* InZnCuSb₂ (space group Pmmm, no. 47), P = 3 GPa: GGA-PBE volume 23 Å3/atom
* ZnNi₂Ge (space group Fm3̄m, no. 225), P = 1.5 GPa: PET-OMat-S (machine-learned potential) volume 12 Å3/atom
* ordered Sc₀.₅Ga₀.₁₂₅Al₀.₃₇₅N (space group Pm, no. 6): PET-OMAD-S (machine-learned potential) Voigt–Reuss–Hill shear modulus 151.0 GPa, Young's modulus (Voigt–Reuss–Hill average) 366.8 GPa, polycrystalline Poisson's ratio ν (Hill average) 0.214, longitudinal sound speed in the polycrystalline material 9.492 km/s, transverse sound velocity vt of the polycrystalline aggregate 5.723 km/s, θD from elastic constants 875.6 K
* Al₂NiCo (space group P4/mmm, no. 123), ε_biax = +2.4% in the (100) plane: GGA-PBEsol cell length c 5.893 angstrom, mass per unit volume 6.049 g/cc, mean nearest-neighbour (NN) spacing 2.476 angstrom, d_min(Co–first shell) 2.468 angstrom, longest Co bond length in the first coordination shell 2.468 angstrom, (100) out-of-plane strain -2.336 %
* 1T-HfSe₂, ε_biax = +0.8% in the (0001) plane: PBE+D3(BJ) calculated energy gap 0.3 eV; vs experiment: unstrained HfSe2 (P-3m1): band gap = 1.1 eV
* Zn₂NI (space group P3m1, no. 156): PET-OMAD-S+D3(BJ) (machine-learned potential) (remark: without LO-TO splitting) highest phonon wavenumber at q = 0 (without LO–TO splitting) 633 cm-1
* WGeSi (space group I4mm, no. 107), ε_biax = -0.75% in the (001) plane: GGA-PBE (001) out-of-plane strain 0.330 %
* Ba2HfPbO6 (space group P4/mmm): SCAN (remark: doubtful) mh* (harmonic average over directions) 0.825 m_e